First-principles data

[r²SCAN] orthorhombic SrF2 [Pnma] (remark: without LO-TO splitting): maximum zone-center phonon frequency (no LO-TO splitting) = 375 cm⁻¹ [measured: SrF2 (fluorite, Fm-3m): highest zone-centre phonon = 383 cm⁻¹ (300 K)]
[r²SCAN, for the best-conducting or the mean polarisation] RbRh2P2 [I4/mmm]: Epl of the lowest plasmon mode (best-conducting or average polarization) = 13.79 eV
[r²SCAN] orthorhombic BiLiS2 [Pnma]: static dielectric constant = 18.5
[r²SCAN+rVV10] hexagonal GaTi2 [P6_3/mmc]: D_calc = 5.78 g/cm³, formation energy ΔEcp relative to the most competing phases = 0 meV/atom, E_coh = 4.75 eV per atom, Fermi-level density of states = 0.99 per eV per atom
[r²SCAN] rhombohedral Th4Si3Te2 [R-3m]: D_calc = 8.50 g/cm³, formation energy ΔEcp relative to the most competing phases = 2 meV/atom, E_coh = 5.76 eV per atom, Fermi-level density of states = 0.46 per eV per atom
[PBEsol] cubic CuPdNa2H6 [Fm-3m]: total magnetic moment per atom = 0.00 μ_B/atom
[r²SCAN] cubic GaCa2Li [Fm-3m]: total magnetic moment per atom = 0.00 μ_B/atom
[r²SCAN] trigonal Cu2CeP2 [P-3m1], temperature: 600, carriers: holes, doping: 21: longitudinal elastic modulus (AMSET input) = 178 GPa
[a learned potential, on a structure that the potential relaxed and DFT didn't] cubic NH5GaBr3 [P2_13]: mean atomic volume of the structure optimised with a machine-learned potential and not with DFT = 20.46 Å3/atom, MLIP formation energy (MLIP-relaxed structure, no DFT relaxation) = -0.603 eV per atom, ML-potential decomposition energy (negative if stable, structure relaxed by the potential and not by DFT) = 8 meV/atom
[r²SCAN] YPt4Ge12 [Im-3]: D_calc = 8.99 g/cm³, E_coh = 4.66 eV per atom, Fermi-level density of states = 0.522 per eV per atom
[r²SCAN] trigonal Al4Ca4Si4H3 [P3m1]: formation energy ΔEcp relative to the most competing phases = 14 meV/atom, E_coh = 3.68 eV per atom, Fermi-level density of states = 0.08 per eV per atom
[r²SCAN+rVV10] monoclinic Sn2BaS3 [Cm]: ΔEf = -1.16 eV per atom
[r²SCAN+rVV10] orthorhombic K3Be4P5O18 [P2_12_12] (remark: without LO-TO splitting): maximum zone-center phonon frequency (no LO-TO splitting) = 1267 cm⁻¹
[r²SCAN] K3Pd4Ag6Au5 [P6/mmm]: total magnetic moment per atom = 0.00 μ_B/atom
[r²SCAN] SnS [P63/mmc]: ΔEf = -0.32 eV per atom [measured: SnS (Pnma): formation enthalpy = -0.529 eV/atom]
[r²SCAN] orthorhombic LiGe2 [Cmcm]: total magnetic moment per atom = 0.00 μ_B/atom
[PBEsol] tetragonal Cu2KS2 [I4/mmm]: mean atomic volume = 18.5 Å3/atom
[r²SCAN] orthorhombic YSiH [Pnma]: total magnetic moment per atom = 0.00 μ_B/atom
[r²SCAN+rVV10] CaAuSb [P63mc]: D_calc = 8.15 g/cm³, formation energy ΔEcp relative to the most competing phases = -112 meV/atom, E_coh = 3.85 eV per atom, Fermi-level density of states = 0.02 per eV per atom
[rev-vdW-DF2] trigonal NbHg3F6 [P-31m]: ΔEf = -2.20 eV per atom
[r²SCAN+rVV10] PbFCl-type BaBrF: D_calc = 5.24 g/cm³, formation energy ΔEcp relative to the most competing phases = -70 meV/atom, E_coh = 5.01 eV per atom [measured: density = 4.96 g/cm³ (tetragonal)]
[r²SCAN+rVV10] monoclinic Ge7SiAs8Se8 [C2/c]: ΔEf = -0.22 eV per atom
[r²SCAN+rVV10] orthorhombic Pt3Rb2S4 [Fmmm]: mean atomic volume = 24.4 Å3/atom [measured: volume = 25.59 Å³/atom (diffraction)]
[r²SCAN] BeGa2S4 [I-4]: ΔEf = -0.94 eV per atom